## Pb3Ca2O8 (C2/m), under 15 GPa
vdW-DF3-opt2 results
mean atomic volume: 13.6 Å^3/atom

## Li3Te (Pm-3m)
DFT-PBEsol results
mean atomic volume: 17.7 Å^3/atom

## AuCd-type PtNb, -0.8% uniaxial strain parallel to [001]
DFT-PBEsol results
mean atomic volume: 15.9 Å^3/atom

## Bi2CdSr2 (Cmc2_1)
SevenNet-l3i5+D3(BJ) (machine-learned potential) results
remark: doubtful: it relaxed to a cell whose proportions differ from the given one's by over 8%
mean atomic volume: 33.5 Å^3/atom

## PdLa2Te (R-3m)
r2SCAN+rVV10 results
mean atomic volume: 31.0 Å^3/atom

## In5NP2As2 (R3m)
DFT (LDA) results
mean atomic volume: 23.9 Å^3/atom

## TiTeHBr (R3m)
r2SCAN+D3(BJ)-ATM+SOC results
mean atomic volume: 18.9 Å^3/atom

## FeSi-type AlPt, under biaxial strain of -0.8% in the (111) plane
DFT-r2SCAN results
mean atomic volume: 14.4 Å^3/atom

## InAgGeTe2S2 (C2)
DFT-r2SCAN results
mean atomic volume: 29.4 Å^3/atom

## Al4Ir6VTa (I4/mmm)
HISS results
mean atomic volume: 13.6 Å^3/atom

## LaScO3 (P-6m2)
r2SCAN+D3(BJ) results
mean atomic volume: 18.5 Å^3/atom
expt.: LaScO3 (Pnma): volume 13.31 Å³/atom (diffraction)

## L12 Pd3Y (Pm-3m)
DFT-HSE06 results
mean atomic volume: 17.2 Å^3/atom
expt.: volume 16.74 Å³/atom (diffraction)

## Rh2IrMg6 (P-3m1)
BEEF-vdW results
mean atomic volume: 17.1 Å^3/atom

## Al9CuAg2 (P-3m1)
DFT (LDA) results
mean atomic volume: 15.5 Å^3/atom

## La4PAsSb2 (P2/m), -1% uniaxial strain along [001]
HISS+SOC results
mean atomic volume: 31.5 Å^3/atom

## CuAl5 (P-3m1)
PET-OMat-S (machine-learned potential) results
mean atomic volume: 15.5 Å^3/atom

## boron monoselenide (BSe) (R-3m)
optB88-vdW results
mean atomic volume: 16.6 Å^3/atom

## D03 GaFe3
PET-OMat-S (machine-learned potential) results
mean atomic volume: 11.9 Å^3/atom
expt.: GaFe3 (Pm-3m): volume 12.67 Å³/atom (diffraction)

## ordered Zr0.5Ti0.5O (P321)
r2SCAN-L results
mean atomic volume: 11.7 Å^3/atom

## TiSn4S4Se6 (P3m1)
DFT (LDA) results
mean atomic volume: 22.7 Å^3/atom

## MgBeZn4Te6 (P3m1)
PET-OMat-S (machine-learned potential) results
mean atomic volume: 29.2 Å^3/atom

## Sn2Ru3Nb2 (R3m)
DFT (LDA) results
mean atomic volume: 17.0 Å^3/atom

## MgSc2Pd3 (P4/mmm), +1.2% uniaxial strain along [110]
DFT-r2SCAN results
mean atomic volume: 17.3 Å^3/atom

## NbTi3Hf2N6 (P-3m1)
r2SCAN+rVV10 results
mean atomic volume: 10.4 Å^3/atom